DFT results

compound, space group, case, lab value, theory, remark, result
MgCu2SbS4, I-42m, -, -, HSE06 hybrid DFT, -, average DOS within approximately ±0.2 eV of the Fermi level 0.353 states/eV per atom
Rh₃Mg₂In, P4/mmm, -, -, HSE12s, -, average DOS within approximately ±0.2 eV of the Fermi level 0.329 states/eV per atom
Nb₅Fe, Cmmm, -, -, r2SCAN meta-GGA, -, average DOS within approximately ±0.2 eV of the Fermi level 0.717 states/eV per atom
CsCl-type RuAl, -, "+1% (110) biaxial strain, out-of-plane dimension fixed", -, DFT-LDA, -, average DOS within approximately ±0.2 eV of the Fermi level 0.781 states/eV per atom; Fermi-surface average of vF 5.662 10⁵ m/s; orientationally averaged unscreened plasma frequency 7.847 eV; direction-averaged ρλ 5.557 10⁻¹⁶ Ω m²; elastic strain energy 4.243 meV/atom; mean in-plane stress σ∥ (positive = tensile) 5.237 GPa
PtTe₂, Pnnm, -, "PtTe2 (P-3m1): plasma energy 3.43 eV (in the basal plane, at 10 K, from infrared reflectivity, on a single crystal)", GGA-PBEsol, -, average DOS within approximately ±0.2 eV of the Fermi level 0.611 states/eV per atom; orientationally averaged unscreened plasma frequency 3.734 eV; direction-averaged ρλ 18.26 10⁻¹⁶ Ω m²
NbSe4, P4/mcc, -, -, GGA-PBEsol, -, average DOS within approximately ±0.2 eV of the Fermi level 0.265 states/eV per atom; G_VRH 37.51 GPa; Hill Young's modulus EH 91.91 GPa; elastic stiffness constant C11 124.8 GPa; elastic stiffness constant C12 27.48 GPa; elastic stiffness constant C13 15.73 GPa
Y₂CuAu, Fm3̄m, keeping the Y₂CuGa lattice, -, HSE06 hybrid DFT, -, average DOS within approximately ±0.2 eV of the Fermi level 0.409 states/eV per atom; Fermi-surface average of vF 6.238 10⁵ m/s
AgCuAl₆, Fm3̄m, -, -, HSE03, doubtful, average DOS within approximately ±0.2 eV of the Fermi level 0.347 states/eV per atom
CaLaYZn, I4/mmm, -, -, PBEsol+SOC, -, average DOS within approximately ±0.2 eV of the Fermi level 1.217 states/eV per atom
SrNbO₃, R3̄c, -, -, HSE06 hybrid DFT, -, average DOS within approximately ±0.2 eV of the Fermi level 0.229 states/eV per atom
HfCuNi, I4mm, -, -, r2SCAN meta-GGA, -, average DOS within approximately ±0.2 eV of the Fermi level 0.361 states/eV per atom; Fermi-surface average of vF 5.132 10⁵ m/s; orientationally averaged unscreened plasma frequency 4.421 eV; basal-plane Drude plasma energy ħω_p 4.670 eV; ωp ∥ c 3.875 eV; direction-averaged ρλ 14.13 10⁻¹⁶ Ω m²
RbNaZnF₆, P312, keeping the RbNaHgF₆ lattice, -, r2SCAN+SOC, "doubtful: a missing or small moment may come from starting with too little spin, or none", average DOS within approximately ±0.2 eV of the Fermi level 1.268 states/eV per atom
ReGa, P2₁3, -, -, HSE06 hybrid DFT, -, average DOS within approximately ±0.2 eV of the Fermi level 0.603 states/eV per atom
VTa3, P4/mmm, -, -, MS2, -, average DOS within approximately ±0.2 eV of the Fermi level 1.544 states/eV per atom; Fermi-surface average of vF 4.378 10⁵ m/s
IrPtCu6, P4/mmm, -, -, r2SCAN meta-GGA, -, average DOS within approximately ±0.2 eV of the Fermi level 0.629 states/eV per atom
Heusler MnCo₂Ge, -, at p = 10 GPa, "MnCo2Ge (Fm-3m) at ambient pressure: ordered moment 3.25 μB (for Mn, XMCD)", HISS, -, average DOS within approximately ±0.2 eV of the Fermi level 0.487 states/eV per atom; spin polarisation in the vicinity of the Fermi level -42.43 %; maximum atom-resolved spin moment 3.749 μ_B
Sc₂N, P6₃mc, -, -, DFT-LDA, -, average DOS within approximately ±0.2 eV of the Fermi level 0.848 states/eV per atom
La₃ZnN₃, P4/mmm, -, -, vdW-DF, -, average DOS within approximately ±0.2 eV of the Fermi level 0.408 states/eV per atom
LaAg₃Zn, Cm, -, -, r2SCAN+SOC, -, average DOS within approximately ±0.2 eV of the Fermi level 0.474 states/eV per atom
Sc3PdGa2, P4/mmm, -, -, mBEEF, -, average DOS within approximately ±0.2 eV of the Fermi level 0.409 states/eV per atom
Mg₄AuGa, I422, -, -, GGA-PBEsol, -, average DOS within approximately ±0.2 eV of the Fermi level 0.364 states/eV per atom
HfZrCO, P4/mmm, keeping the HfZrCN lattice, -, OFR2, -, average DOS within approximately ±0.2 eV of the Fermi level 0.357 states/eV per atom; Fermi-surface average of vF 7.501 10⁵ m/s
SrLaCdIn, F4̄3m, -, -, r2SCAN+SOC, -, average DOS within approximately ±0.2 eV of the Fermi level 0.549 states/eV per atom; Fermi-surface average of vF 3.958 10⁵ m/s
HfPt2Si2, I4/mmm, -, -, GGA-PBEsol, -, average DOS within approximately ±0.2 eV of the Fermi level 0.615 states/eV per atom